Compound, Space group, Case, Functional, Remark, Ionization energy [eV], expt.
(0001) rhombohedral Mg3SiTe surface, R-3m, -, r2SCAN+rVV10, -, 5.2, -
(112) tetragonal Ga2GeS surface, P-4m2, -, r²SCAN, -, 5.1, -
(001) monoclinic CsLa3SnTe3 surface, P21/m, -, r2SCAN+rVV10, -, 1.0, -
(100) orthorhombic Sr3GeO surface, Pnma, -, r²SCAN, -, 1.9, -
LiSrAs, P-6m2, (11-22) surface, r2SCAN+rVV10, -, 3.8, -
cerussite (lead(II) carbonate), Pnma, (011)-oriented surface, r²SCAN, -, 6.1, -
(001) monoclinic KTi2Si4O12 surface, C2/m, -, r²SCAN, -, 1.3, -
PtS, P42/mmc, (101) surface, r2SCAN+rVV10, -, 5.7, -
(110) half-Heusler titanium cobalt antimonide surface, F-43m, non-spin-polarized, r2SCAN+rVV10, -, 4.5, -
(001) Ruddlesden-Popper Sr3Fe2O6 surface, -, -, r2SCAN+U, -, 4.2, -
(001) monoclinic Cu2CdGeO4 surface, P2/c, -, r²SCAN, -, 4.6, -
(100) monoclinic PbNb8O21 surface, P2/c, -, r²SCAN, -, 5.6, -
(100) orthorhombic W2MoCl6 surface, Cmce, -, r2SCAN+rVV10, -, 7.0, -
(103) tetragonal PbCd2Te4 surface, I-42m, -, r2SCAN+rVV10, -, 5.1, -
(0001) rhombohedral CsNb3O6 surface, R-3, -, r2SCAN+rVV10, -, 2.1, -
(0001) hexagonal Na2LiSb surface, P63/mmc, -, r2SCAN+rVV10, -, 2.6, -
(11-20) rhombohedral MoSiN3H surface, R3m, -, r2SCAN+D4, -, 4.7, -
bismoclite (bismuth(III) oxychloride), -, (001)-oriented surface, r²SCAN, -, 7.8, -
(102) monoclinic Ba10Au3I17 surface, P21/m, -, r2SCAN+rVV10, -, 4.9, -
(01-11) trigonal Sc2O2Se surface, P-3m1, -, r²SCAN, -, 4.9, -
(10-1) monoclinic Sc2HfO5 surface, C2/c, -, r²SCAN, -, 6.9, -
(010) monoclinic Sr6Ge2OS surface, P21/c, -, r²SCAN, -, 2.0, -
(001) monoclinic Ge2SeS surface, P21/m, -, r2SCAN+rVV10, -, 5.0, "Ge2SeS (alloy, Pnma): ionisation energy = 5.6 eV (XPS)"
(100) tetragonal InAlP2 surface, P41212, -, r2SCAN+rVV10, -, 5.8, -
Rb2ThTi2O7, I4/mmm, (001) surface, r²SCAN, -, 3.3, -
(10-10) hexagonal Dy3(SeO3)4F surface, P63mc, -, r²SCAN, 4f levels left out, 6.3, -
(10-10) hexagonal barium hexagallate surface, P63mc, -, r²SCAN, -, 4.9, -
KInTe2, I4/mcm, (100) surface, r²SCAN, -, 5.6, -
Cs2HgCl4, Pnma, (001) surface, r2SCAN+rVV10, -, 6.2, -
CaYAlHfO6, P-1, (-112) surface, r²SCAN, -, 6.1, -
(001) orthorhombic KInP2 surface, P212121, -, r²SCAN, -, 2.3, -
(10-2) triclinic InAs3O9 surface, P-1, -, r²SCAN, -, 8.5, -